{"formula": "InAl₂P₂As", "sg": "I-4m2, #119", "case": "+3% biaxial strain in the (001) plane", "xc": "GGA-PBEsol", "calculated minimum direct band gap [eV]": 1.496}
{"formula": "Ruddlesden-Popper barium orthostannate", "case": "-0.8% uniaxial strain along [001]", "xc": "optB88-vdW", "strain energy E_s [meV atom⁻¹]": 0.536, "uniaxial stress (+ tensile, − compressive) [GPa]": -1.254}
{"formula": "fcc silver", "case": "+0.75% biaxial strain in the (001) plane", "xc": "WC", "c-axis resistivity–mean free path product [10⁻¹⁶ Ω m²]": 8.372}
{"formula": "NaPCO", "sg": "R3m, #160", "xc": "SCAN", "formation energy [eV/atom]": -0.6}
{"formula": "Ti₂AlB", "sg": "P6₃/mmc, #194", "xc": "WC", "DOS within ~0.2 eV of E_F [states/eV per atom]": 0.688}
{"formula": "TlBiTeSe", "sg": "C2/m, #12", "xc": "PET-OMAD-S (machine-learned potential)", "bulk elastic modulus [GPa]": 37}
{"formula": "akimotoite (magnesium metasilicate)", "case": "at 12 GPa", "xc": "HSE06@PBE", "calculated energy gap [eV]": 8.7, "observed": "MgSiO3 (enstatite, Pbca) at ambient pressure: band gap 8.8 eV (300 K, normal-incidence specular reflectance)"}
{"formula": "zinc-blende BP", "sg": "F-43m", "case": "-3% uniaxial strain along [111]", "xc": "HSE", "calculated minimum direct band gap [eV]": 4.020, "observed": "BP (F-43m): smallest direct gap 4.25 eV (film, photo- and electroreflectance)"}
{"formula": "hcp magnesium", "sg": "P6₃/mmc, #194", "xc": "revPBE", "DOS within ~0.4 eV of E_F [states/eV per atom]": 0.378}
{"formula": "Al₂GaN₃", "sg": "Immm, #71", "xc": "MACE-MPA-0 (machine-learned potential)", "minimum optical phonon frequency ω_min at the Γ point (imaginary modes negative) [cm⁻¹]": 155.1}
{"formula": "antiperovskite MgCNi₃", "xc": "PW91", "DOS within ~0.2 eV of E_F [states/eV per atom]": 0.861}
{"formula": "Y₂ScInN₄", "sg": "R-3m, #166", "xc": "LDA", "calculated energy gap [eV]": 0.7}